Calculated properties

Zr₂SeTe₃ (space group P-3m1), P-3m1 configuration, 20% heteroatomic pairs; PBE+D3(BJ); mean atomic volume: 28.0 Å^3/atom
SrRuO₃ (space group P4/mbm); GGA-PBE; mean atomic volume: 12.5 Å^3/atom; vs experimental value: SrRuO3 (Pnma): volume = 12.08 Å³/atom (diffraction)
InCu7O4 (space group P2/m), -1% uniaxial strain along [001]; GGA-PBEsol; mean atomic volume: 13.8 Å^3/atom
GeSi₇ (space group Pm); PET-MAD-S 1.6 (machine-learned potential); mean atomic volume: 20.5 Å^3/atom
Hf₂ZrS₃Se₃ (space group P3m1); r²SCAN+D3(BJ); mean atomic volume: 23.8 Å^3/atom
HfZrTaN₃ (space group P3m1), pressure: 20 GPa; GGA-PBE; mean atomic volume: 10.8 Å^3/atom
TiNbO4 (space group P21/c); GGA-PBE; mean atomic volume: 10.4 Å^3/atom
GeSc2Te4 (space group I-4m2); GGA-PBEsol; mean atomic volume: 27.8 Å^3/atom
Pb₃In₂O₅F₂ (space group I4/mmm); SevenNet-l3i5 (machine-learned potential); mean atomic volume: 16.5 Å^3/atom
Sc3V3Tl2C2 (space group P-4m2); r2SCAN meta-GGA (remark: doubtful); mean atomic volume: 16.4 Å^3/atom
Pd2GeSi (space group Pmc21), -1% uniaxial strain along [001]; GGA-PBEsol; mean atomic volume: 15.1 Å^3/atom
LaSbTi₂O₆ (space group R3); GGA-PBEsol (remark: doubtful); mean atomic volume: 12.0 Å^3/atom
GeSiO₄ (space group Cmmm), (001) biaxial strain, ε = +3%; GGA-PBEsol; mean atomic volume: 9.0 Å^3/atom
HfZrO₄ (space group P-4m2), (001) biaxial strain, ε = +1%; WC; mean atomic volume: 11.2 Å^3/atom
Sn3C2Ge (space group Cm); r2SCAN meta-GGA; mean atomic volume: 19.7 Å^3/atom
Lu₂CH₂ (space group I-4m2); GGA-PBEsol; mean atomic volume: 19.3 Å^3/atom